{"formula": "IrCaNaH₆", "sg": "#216", "xc": "MACE-MPA-0 (machine-learned potential)", "remark": "without LO-TO splitting", "ω_max(Γ) [cm⁻¹]": 2026}
{"formula": "Ga₂SrSe₂Te₂", "sg": "#66", "xc": "r²SCAN+SOC", "mean atomic volume [Å³ per atom]": 31}
{"formula": "CdHg3O4", "sg": "Pm", "case": "+2% biaxial strain in the (010) plane", "xc": "LDA", "strain energy per atom [meV per atom]": 4.978, "mean in-plane stress σ∥ (positive = tensile) [GPa]": 2.482}
{"formula": "CdI2-type HfSe₂", "case": "+1% uniaxial strain along [0001]", "xc": "PET-OMat-S+D3(BJ) (machine-learned potential)", "strain energy per atom [meV per atom]": 0.328, "applied uniaxial stress (σ > 0 for tension) [GPa]": 0.428}
{"formula": "SiH3I", "sg": "Pmn21", "case": "at 3 GPa", "experiment": "SiH3I (P21/c) at ambient pressure: volume 19.59 Å³/atom (diffraction)", "xc": "CHGNet 0.3.0+D3(BJ) (machine-learned potential)", "mean atomic volume [Å³ per atom]": 14}
{"formula": "Nb2Ti2CN2", "sg": "Imm2", "case": "on the lattice of Nb2Mo2CN2", "xc": "r²SCAN+SOC", "electronic DOS in a window of about ±0.2 eV centered on the Fermi energy [states/eV per atom]": 0.458}
{"formula": "Al₂Ga₄InSb₇", "sg": "#160", "xc": "PET-OMat-S (machine-learned potential)", "polycrystalline shear modulus in the Voigt-Reuss-Hill approximation [GPa]": 26.24, "Hill Young's modulus EH [GPa]": 65.49, "C11 [GPa]": 81.76, "C12 [GPa]": 25.37, "C13 [GPa]": 21.21, "C33 [GPa]": 90.85}
{"formula": "ZnCu₅Se", "sg": "#123", "xc": "SevenNet-l3i5 (machine-learned potential)", "remark": "without LO-TO splitting", "ω_max(Γ) [cm⁻¹]": 217}
{"formula": "LiMoOsAl", "sg": "F-43m", "case": "+2.4% biaxial strain in the (001) plane, other dimensions held", "xc": "HSE06", "min. optical phonon freq. at Γ (imag. as negative) [cm⁻¹]": 148.1}
{"formula": "Sn₂ZrS₄Se₂", "sg": "#156", "case": "-3% uniaxial strain along [11-20]", "xc": "MACE-MPA-0+D3(BJ) (machine-learned potential)", "remark": "without LO-TO splitting", "ω_max(Γ) [cm⁻¹]": 345}
{"formula": "RuMo₂TiN₂", "sg": "#44", "xc": "HISS", "mean atomic volume [Å³ per atom]": 11}
{"formula": "HfCoGe2", "sg": "P4/nmm", "xc": "mBEEF", "electronic DOS in a window of about ±0.2 eV centered on the Fermi energy [states/eV per atom]": 0.410}
{"formula": "Nb₂SrBa₃O₉", "sg": "#164", "case": "+1% uniaxial strain along [11-20]", "xc": "HSE06", "calculated Eg [eV]": 4.4}
{"formula": "fergusonite NbLaO₄", "sg": "#15", "experiment": "volume 13.95 Å³/atom (diffraction)", "xc": "PBEsol", "mean atomic volume [Å³ per atom]": 14}
{"formula": "In₂CuLaSi", "sg": "#44", "xc": "PBEsol", "E_f [eV per atom]": -0.3}
{"formula": "LaPt2Cu2", "sg": "P4/mmm", "xc": "vdW-DF3-opt2", "E_f [eV per atom]": -0.6}